DFT results

According to PBEsol, Ru₂CuAl₆ (P-3m1, no. 164) has a V/N of 16.2 Å3/atom.

At the r²SCAN level, BaRhGa3 (I4mm) shows a V/N of 21.6 Å3/atom.

At the PBEsol level, SrRuGa (P4/nmm) shows a V/N of 23.1 Å3/atom.

According to PBEsol, KLaTe₂ (R-3m, no. 166) has a V/N of 37.7 Å3/atom. Experiment gives KLaTe2 (R-3m) a volume of 38.36 Å³/atom (diffraction).

At the PBEsol level, Zn₂Sn₂S₃Se (R3m, no. 160) shows a V/N of 22.9 Å3/atom.

At the PET-OMat-S+D3(BJ) (machine-learned potential) level, W2S3Te (P3m1) (+2% uniaxial strain along [11-20]) shows a V/N of 19.3 Å3/atom.

According to PBEsol, Co₂NiRu₅ (I4/mmm, no. 139) has a V/N of 12.2 Å3/atom.

At the r²SCAN level, MgBe₂As₂ (P-3m1, no. 164) shows a V/N of 15.9 Å3/atom.

At the GFN1-xTB (tight binding) level, In₂Ga₃Al₂As₇ (R3m, no. 160) shows a V/N of 23.8 Å3/atom.

According to MACE-MPA-0 (machine-learned potential), Ba₂IrAgN (P4/mmm, no. 123) has a V/N of 27.0 Å3/atom.

At the PET-MAD-S 1.6 (machine-learned potential) level, CaZrGa (P4/nmm, no. 129) shows a V/N of 25.7 Å3/atom.

At the r²SCAN level, GaAl₃PAs₃ (Amm2, no. 38) shows a V/N of 22.2 Å3/atom.

At the HSE12 level, CuMoO₄-III (-4.5% biaxial strain in the (010) plane) (remark: not the ground state) shows a V/N of 10.8 Å3/atom. Measurements on unstrained CuMoO4 (P-1) find a volume of 11.13 Å³/atom (diffraction).

At the PBEsol level, Ag₂Au (I4/mmm, no. 139) shows a V/N of 16.7 Å3/atom.

According to SevenNet-0 (machine-learned potential), Mg₂Zn₄S₃Se₃ (P2/m, no. 10) has a V/N of 18.6 Å3/atom.

According to PBEsol, Mg₄SrEr (I-4m2, no. 119) has a V/N of 28.2 Å3/atom.